r2SCAN gives Pb2KCuS2F2 [P-4m2] (on the lattice of Pb2AgCuS2F2) a mean nearest-neighbour distance of 2.592 Å and a mean distance between the potassium site and the 8 closest atoms of 2.763 Å.

r²SCAN+D3(BJ)-ATM gives Mg₄Sn₃S₇ [No. 44] (under 2 GPa pressure) a mean atomic volume of 20.1 A^3/atom.

PBEsol gives M-GdNbO₄ (under uniaxial strain of -2% in the [010] direction) a directional harmonic mean hole mass ⟨1/mh*⟩⁻¹ of 1.639 m₀, a maximum atom-resolved spin moment of 6.874 μ_B, an elastic strain energy of 2.898 meV/atom and a tension-positive uniaxial stress of -3.779 GPa.

HSE06 predicts that LaTaN₂O [No. 69] has a calculated lowest direct band-gap energy E_dir of 1.659 eV. Experimentally, LaTaN2O (alloy, Imma) has a band gap of 2.0 eV (optical measurement).

r2SCAN predicts that Al2Te3 [I41md] has a directional harmonic mean hole mass ⟨1/mh*⟩⁻¹ of 0.454 m₀, a G_Hill of 13.12 GPa, a Hill Young's modulus EH of 32.49 GPa, an elastic tensor component C11 of 54.15 GPa and an elastic tensor component C12 of 10.92 GPa.

OFR2 predicts that NiRhF₆ [No. 147] has a calculated band gap of 0.00 eV.

rev-vdW-DF2 predicts that ordered W₀.₇₅Mo₀.₂₅Se₂ [No. 187] has a formation energy of -0.58 eV per atom.

PBEsol gives Co₄Rh₅Zn [No. 123] (under uniaxial strain of -1% in the [100] direction) a mean atomic volume of 12.2 A^3/atom.

HSE06 gives Ca₃HfTiO₇ [No. 107] (remark: doubtful: it includes the strain energy of another functional's geometry) a formation energy of -3.27 eV per atom.

r2SCAN predicts that Au2Cu [Cmcm] has a mass density of 16.16 g cm⁻³, a mean nearest-neighbour distance of 2.675 Å, a length of lattice vector a of 3.637 Å, a unit-cell edge length b of 12.38 Å and a c-axis lattice parameter of 4.179 Å.

MGGAC predicts that Ta₃W [No. 71] (sheared by +1.8% between the [100] and [010] axes) has a DOS within ~0.2 eV of EF of 0.863 states/eV per atom and an average Fermi velocity of 5.124 10⁵ m/s.

AM05 gives Sc8Sn4TeSe3 [R-3m] (remark: doubtful: it includes the strain energy of another functional's geometry) a formation energy of -1.01 eV per atom.

non-SCC DFTB+LJ (tight binding) gives naphthalene (C₁₀H₈) (under 0.5 GPa pressure) a calculated lowest direct band-gap energy E_dir of 3.698 eV. When C10H8 (P21/c) at ambient pressure is measured, the band gap is 5.5 eV (upper end of the quoted range of measured gaps).

HSEsol predicts that ordered Sr₂AsCl₀.₅Br₀.₅ [No. 74] (remark: doubtful: it includes the strain energy of another functional's geometry) has an E_rel (reference: P2/m ordering, 46% unlike pairs) of 44.05 meV/atom.

LDA predicts that PbAg₂IrF₈ [No. 10] (remark: doubtful: the smearing may have much effect on the result) has a net spin moment of 0.00 μ_B/atom.

PET-MAD-S 1.6+D3(BJ) (machine-learned potential) predicts that C₂₀H₁₂As₄S₄ [No. 15] has a G_Hill of 5.50 GPa, a Hill Young's modulus EH of 14.04 GPa and a Poisson's ratio (Voigt–Reuss–Hill average) of 0.276.

r2SCAN gives YTiAu₆ [No. 1] (P1 ordered phase, 67% dissimilar pairs) a calculated band gap of 0.00 eV.

PBEsol+DMFT predicts that MoAsF₆ [No. 148] has a largest long-lived d-shell local moment in the paramagnetic state of 2.888 μ_B and a max. instantaneous d moment of 2.979 μ_B.

PBEsol gives ZrSn2 [I41/amd] (on the lattice of ZrIn2) a calculated band gap of 0.00 eV.

r2SCAN predicts that BeHg₃STe₃ [No. 38] (remark: doubtful: the gap is so narrow that the bands may be crossed or inverted) has a calculated band gap of 0.02 eV.

PBEsol predicts that Al₇PAs₂Sb₄ [No. 160] has a formation energy of -0.21 eV per atom.

r2SCAN gives Cu₂CdSiSe₂Te₂ [No. 42] a B0 of 59 GPa.

HSE06 predicts that CuTiF6 [I4/m] has a net spin moment of 0.12 μ_B/atom.

PBEsol predicts that Sr3MnO [Pm-3m] has a formation energy of -0.75 eV per atom.